DFT (PBEsol) predicts that CrTiN₂ in R3̄m, rhombohedral (pressure: 6 GPa) has a lattice parameter along the a axis of 2.962 Å, a lattice parameter c of 13.71 Å, a D_calc of 6.115 g/cm³, a mean nearest-neighbour (NN) spacing of 2.046 Å, a shortest N–X distance (X in the first shell) of 2.036 Å and a distance from N to its farthest first-shell neighbor of 2.078 Å.
DFT (PBE) predicts that K2IrF6 in P-3m1 has a net magnetization of 0.11 μ_B/atom.
DFT-LDA predicts that MnCrGa2 in Fm-3m has a lattice parameter along the a axis of 5.823 Å, a D_calc of 8.287 g/cm³ and a mean nearest-neighbour (NN) spacing of 2.522 Å.
DFT (PBEsol) predicts that Ti₂ZrPb₃O₉ in Pm, monoclinic has a formation energy from the elements of -2.45 eV/atom.
DFT (PBEsol) gives NiCo₃GeSi₃ in Pm, monoclinic a DOS near EF (about ±0.2 eV) of 0.415 states/eV per atom.
GW (G0W0 from PBE) predicts that YAlO3 in R-3c has a computed direct band gap of 7.199 eV.
DFT (PBEsol) gives FeGeSi in Ima2, orthorhombic (FM spin arrangement) a formation energy from the elements of -0.26 eV/atom.
DFT (r2SCAN) gives Zr₂HfGeO₈ in Amm2, orthorhombic a D_calc of 7.057 g/cm³, a mean nearest-neighbour (NN) spacing of 1.955 Å, a lattice parameter along the a axis of 3.587 Å, a cell parameter along the b axis of 6.878 Å, a lattice parameter c of 10.71 Å and a Ge-site bond length averaged over the 4 nearest neighbours of 1.889 Å.
r²SCAN+rVV10 gives ordered Ge₀.₇₅Si₀.₂₅ in P3̄m1, trigonal an atomic volume of 22.0 A^3/atom.
PET-MAD-S 1.6 (machine-learned potential) predicts that HfO2 in Pca21 (+2% uniaxial strain along [100], other dimensions held) has a strain energy per atom of 4.599 meV/atom and a σ (uniaxial, tension positive) of 6.263 GPa.
DFT (PBE) predicts that Ni₄Mn₃Ge₄ in Immm, orthorhombic has a lattice parameter along the a axis of 3.720 Å, a cell parameter along the b axis of 6.673 Å and a lattice parameter c of 12.14 Å.
DFT-LDA gives 1T-hafnium disulfide (biaxially strained by -1% in the (0001) plane) a lowest optical-branch frequency at the BZ center (negative for an imaginary mode) of 154.4 cm-1.
DFT-LDA gives CrVTaC in P3̄m1, trigonal (pressure: 12 GPa) an atomic volume of 11.3 A^3/atom.
SevenNet-0 (machine-learned potential) gives ordered Sn₀.₅Ge₀.₂₅Si₀.₂₅ in Pm, monoclinic (remark: without LO-TO splitting) a top zone-centre optical mode of 401 cm-1.
DFT-LDA gives B2 ZnY in Pm3̄m, cubic (biaxially strained by +1% in the (111) plane) an atomic volume of 21.3 A^3/atom. In experiments on unstrained ZnY (Pm-3m), the volume is 22.56 Å³/atom (diffraction).
PBE+U predicts that CrIn₂F₅ in Cmcm, orthorhombic has a largest atomic spin magnetic moment of 2.900 μB.
DFT (PBE) gives ScVSi2 in Pmma an atomic volume of 15.3 A^3/atom.
DFT-LDA gives MnCuSb in I4̄m2, tetragonal a formation energy from the elements of 0.27 eV/atom.
PBE+D3 gives Zn₂MgO₃ in P6₃mc, hexagonal a computed direct band gap of 1.352 eV. Measurements on Zn2MgO3 (alloy, P63mc) find a band gap of 3.99 eV (film, optical transmission).
DFT (r2SCAN) predicts that alpha-Sr3P2O8 in R-3m (-1% uniaxial strain along [11-20]) has an atomic volume of 12.7 A^3/atom. When unstrained Sr3P2O8 (R-3m) is measured, the volume is 12.76 Å³/atom (300 K, diffraction).
DFT (PBEsol) gives hexagonal cadmium sulfide a C33 of 95.34 GPa, a C44 of 14.83 GPa, a ν (Hill average) of 0.372, a speed of sound (longitudinal, polycrystalline) of 4.193 km s⁻¹, a transverse sound velocity vt of the polycrystalline aggregate of 1.895 km s⁻¹ and an elastic-constant Debye temperature TD of 217.3 K. In the lab, it shows a C33 of 93.8 GPa (wurtzite, 300 K), a C44 of 15 GPa (wurtzite, 300 K), a Poisson's ratio of 0.38, a longitudinal speed of sound of 4500 m/s (hexagonal, point group 6mm, single crystal, extensional mode), a transverse speed of sound of 1.79 km/s and a Debye temperature of 215 K (hexagonal).
PBE+D3 gives GaAs (gallium arsenide) a Voigt–Reuss–Hill shear modulus of 41.20 GPa, an aggregate Young's modulus Y (VRH) of 102.0 GPa, a C11 of 102.8 GPa, a C12 of 45.97 GPa and a C44 of 52.84 GPa. Experimentally, GaAs (F-43m) has a shear modulus of 46.6 GPa, a Young's modulus of 116 GPa, a C11 of 118.8 GPa (single crystal, 300 K), a C12 of 53.5 GPa (zincblende) and a C44 of 59.4 GPa (at room temperature, on a single crystal).
PET-MAD-S 1.6 (machine-learned potential) predicts that Nb6AlSiC4 in P-6m2 (+4.5% shear strain between [11-20] and [1-100]) has a strain energy per atom of 8.379 meV/atom and a tangential stress of 4.606 GPa.
PBE+D3(BJ) gives Sr₂NF (strontium nitride fluoride) in R3̄m, rhombohedral an average electron effective mass of 0.33 m_0.